1. In2TeSe [No. 156]: rev-vdW-DF2 V/N 32.9 Å^3/atom
2. L12 InPt3 [Pm-3m]: DFT-PBE density of states N(E) averaged over approximately E_F ± 0.2 eV 0.791 states/eV per atom, average v_F 3.792 10⁵ m/s, G_VRH 64.73 GPa, E_Hill 175.1 GPa, second-order elastic constant C11 258.1 GPa, second-order elastic constant C12 167.3 GPa
3. CuGaCl4 [No. 65], at p = 6 GPa: MS2 effective mass of electrons 0.34 m0
4. Li6CdO4 [P42/nmc], on the lattice of Li6ZnO4: DFT-PBE (remark: doubtful) hole conductivity effective mass (directional harmonic mean) 1.764 m0
5. HfZr2TiSe8 [No. 121]: PBEsol+U hole conductivity effective mass (directional harmonic mean) 0.323 m0
6. FePt [No. 221]: MACE-MPA-0 (machine-learned potential) (remark: not the ground state) V/N 14.5 Å^3/atom; vs experimental value: FePt (P4/mmm): volume 13.70 Å³/atom (diffraction)
7. TaNbV2O10 [No. 38]: TPSS hole conductivity effective mass (directional harmonic mean) 1.793 m0
8. KTlSnF6 [No. 156]: SevenNet-0 (machine-learned potential) formation enthalpy -2.48 eV per atom
9. rock-salt AgCl, +2% (001) biaxial strain, out-of-plane dimension fixed: DFT-PBE calculated lowest direct bandgap 3.230 eV; vs experimental value: unstrained AgCl (Fm-3m): smallest direct gap 5.15 eV (single crystal, direct transition at zone centre)
10. Ag3Cu3Sn2 [No. 38], biaxial ε_∥ = -1%, (010) plane: DFT-PBE density of states N(E) averaged over approximately E_F ± 0.2 eV 0.297 states/eV per atom, mean in-plane stress (negative in compression) -0.849 GPa
11. RbFeNb2O7 [No. 26]: DFT (r2SCAN) largest on-site spin moment 4.050 Bohr magnetons
12. PdNiGeSi [No. 6]: DFT (LDA) density 8.193 g/cc, mean nearest-neighbour distance 2.334 angstrom, unit-cell edge length a 5.415 angstrom, lattice parameter b 3.393 angstrom, lattice constant c 5.865 angstrom, lattice angle β of the conventional cell 90.44 °